compound	space group	case	method	remark	volume [Å^3/atom]	measured
PbZnSSe	P6_3mc	-	r2SCAN	-	28.3	-
In3N2P	P31m	-	r2SCAN	-	18.6	-
barium ruthenium nitride Ba2RuN2	I4/mmm	-	PET-MAD-S 1.6 (machine-learned potential)	-	22.4	-
calcium iridium nickel phosphide CaIrNiP2	I-4m2	-	PBEsol	-	14.8	-
Ag4Hg intermetallic	Immm	-	BEEF-vdW	-	19.7	-
MoRu2Zn intermetallic	Fm-3m	under 10 GPa	SCAN	-	13.4	-
Pt5Ni	P4/mmm	-	r2SCAN	doubtful	14.6	-
SrAg2Ga intermetallic	R-3m	-0.8% [1-100] uniaxial strain	r2SCAN+D3(BJ)-ATM	-	23.9	-
indium gallium aluminum antimonide In2Ga2AlSb5	R3m	-	PBEsol	-	31.1	-
ZrCu2Ni2Ga intermetallic	Imm2	-	r2SCAN	-	13.2	-
indium gallium aluminum phosphide InGa2AlP4	P-42m	(001) in-plane biaxial strain of -0.5%	r2SCAN	-	21.5	-
IrWO5	I4mm	-	PBEsol	doubtful	17.5	-
Sc2Cl2I3Br	P1	-	PET-OMat-S+D3(BJ) (machine-learned potential)	-	33.5	-
Ti3Mg2 intermetallic	R-3m	-	PBEsol	-	18.3	-
sodium tungsten oxide Na2WO4	I-42m	-	PBEsol	-	19.0	Na2WO4 (Fd-3m): volume 13.59 Å³/atom (298 K, diffraction)
Y3SnC	Pm-3m	-	PBEsol	-	22.6	-
Na2GeN2	I4/mmm	(100) in-plane biaxial strain of +0.75%	r2SCAN	-	16.5	-
α-KrF2	I4/mmm	-	SevenNet-0+D3(BJ) (machine-learned potential)	-	20.1	-
zinc-blende InN	-	-	r2SCAN	-	15.6	InN (P63mc): volume 15.39 Å³/atom (diffraction)
Cd3S2Se	Immm	-	PBEsol	-	20.5	-
lead aluminum niobium oxide Pb2AlNbO6	Fm-3m	-	SevenNet-l3i5 (machine-learned potential)	-	12.5	-
Ta4AlW5	P4/mmm	-	PBEsol	-	16.3	-
MgNbIrZn intermetallic	F-43m	-	HSE06	-	15.5	-
Ta3NbPt4 intermetallic	Fmm2	-	PBEsol	-	15.9	-
TiZrVSe6	R3	-	rVV10	-	23.1	-
RhCu2In	P4/mmm	-	PBEsol	-	14.0	-
hafnium tin arsenide Hf2SnAs3	P-4m2	-	SevenNet-0 (machine-learned potential)	-	20.2	-
AgCuHgGeS4	I-4	-	PET-OMat-S (machine-learned potential)	-	22.0	-
HfNb5Pd2 intermetallic	Immm	(100) in-plane biaxial strain of +2%	PBEsol	-	17.2	-
Mg2RhIn3	R-3m	-	r2SCAN+SOC	-	21.0	-
InGaNSb	Pmn21	-	PBEsol	-	20.9	-
CoNiAg intermetallic	I4mm	-	EAM (force field)	-	13.4	-